{"compound": "rhombohedral ZnK4P2", "space_group": "#166", "method": "DFT-HSE06", "computed largest energy gap near the Fermi level [eV]": 1.641, "computed electronic gap between occupied and empty levels [eV]": 1.641}
{"compound": "hexagonal gallium(II) sulfide (GaS)", "space_group": "#186", "method": "HSE03", "computed largest energy gap near the Fermi level [eV]": 2.075, "computed electronic gap between occupied and empty levels [eV]": 2.075, "observed": "GaS (phase not stated): band gap = 2.5 eV (indirect, bulk)"}
{"compound": "Al5P4As", "space_group": "I-4m2", "system": "Sb substituting for P (site 1 of 2), 1 in 12", "method": "DFT-PBEsol", "computed largest energy gap near the Fermi level [eV]": 1.274, "computed electronic gap between occupied and empty levels [eV]": 1.274}
{"compound": "cubic NbLi3S4", "space_group": "#215", "method": "HSEsol", "computed largest energy gap near the Fermi level [eV]": 3.777, "computed electronic gap between occupied and empty levels [eV]": 3.777}
{"compound": "tetragonal ZnNaAs", "space_group": "#129", "system": "neutral O interstitial, periodic cell with 24 atoms", "method": "HSE06@PBE", "computed largest energy gap near the Fermi level [eV]": 1.211, "computed electronic gap between occupied and empty levels [eV]": 1.211}
{"compound": "rhombohedral AlZnScO4", "space_group": "#160", "method": "DFT (LDA)", "computed largest energy gap near the Fermi level [eV]": 3.329, "computed electronic gap between occupied and empty levels [eV]": 3.329}
{"compound": "spinel zinc gallate", "space_group": "#227", "system": "neutral Ga on the Zn site, periodic cell with 28 atoms", "method": "DFT-HSE06", "computed largest energy gap near the Fermi level [eV]": 3.576, "computed electronic gap between occupied and empty levels [eV]": 0.000}
{"compound": "cubic ReCrO4", "space_group": "#215", "system": "N on the O site, 12.5% N-doped", "method": "HSEsol", "computed largest energy gap near the Fermi level [eV]": 0.557, "computed electronic gap between occupied and empty levels [eV]": 0.557, "total magnetization of the cell [Bohr magnetons]": 9, "maximum local spin moment [Bohr magnetons]": 3.257}
{"compound": "trigonal ordered Ge0.75Si0.25", "space_group": "#156", "method": "DFT-HSE06", "computed largest energy gap near the Fermi level [eV]": 0.928, "computed electronic gap between occupied and empty levels [eV]": 0.928}
{"compound": "rhombohedral ordered W0.5Mo0.5S2", "space_group": "#160", "method": "PBE+D3(BJ)", "computed largest energy gap near the Fermi level [eV]": 0.798, "computed electronic gap between occupied and empty levels [eV]": 0.798, "observed": "W0.5Mo0.5S2 (R3m): optical gap = 1.87 eV (nanostructure, 1 layer, 295 K, reflectance contrast)"}
{"compound": "rhombohedral K2O6BrCl", "space_group": "#160", "method": "HSEsol", "computed largest energy gap near the Fermi level [eV]": 5.931, "computed electronic gap between occupied and empty levels [eV]": 5.931}
{"compound": "α-quartz silica", "system": "neutral missing O atom, periodic cell with 27 atoms", "method": "HSE06@PBE", "computed largest energy gap near the Fermi level [eV]": 6.848, "computed electronic gap between occupied and empty levels [eV]": 6.848, "observed": "undoped SiO2 (quartz, P3121): band gap = 9.0 eV (approximate)"}
{"compound": "PtSSe", "system": "ultrathin sheet", "method": "DFT-PBE", "computed largest energy gap near the Fermi level [eV]": 1.566, "computed electronic gap between occupied and empty levels [eV]": 1.566}
{"compound": "monoclinic SnSi5Ge6", "space_group": "#6", "system": "neutral Si on the Ge site (site 6 of 6), periodic cell with 24 atoms", "method": "SCAN", "computed largest energy gap near the Fermi level [eV]": 0.492, "computed electronic gap between occupied and empty levels [eV]": 0.492}
{"compound": "monoclinic Al3GaB2N6", "space_group": "#8", "system": "Sn on the Al site (site 3 of 3), sublattice concentration 1/9", "method": "DFT-PBE", "computed largest energy gap near the Fermi level [eV]": 2.362, "computed electronic gap between occupied and empty levels [eV]": 0.046}
{"compound": "rhombohedral ZnNiLa2O6", "space_group": "#148", "method": "DFT-PBE", "computed largest energy gap near the Fermi level [eV]": 1.086, "computed electronic gap between occupied and empty levels [eV]": 1.086}